{"compound": "YbHf₁₅Ge₁₆", "space_group": "#8", "system": "without spin polarization", "method": "r²SCAN", "calculated band-gap energy [eV]": 0.00}
{"compound": "AgMg2GaS4", "space_group": "I-42m", "method": "DD-r2SCANH with spin-orbit coupling", "calculated band-gap energy [eV]": 4.03}
{"compound": "NaTa₃O₈", "space_group": "#72", "method": "G0W0 with spin-orbit coupling", "calculated band-gap energy [eV]": 4.51}
{"compound": "CsTaN₂", "space_group": "#122", "method": "DD-r2SCANH with spin-orbit coupling", "calculated band-gap energy [eV]": 3.60, "measured": "CsTaN2 (Fd-3m): band gap 2.2 eV (powder, diffuse reflectance)"}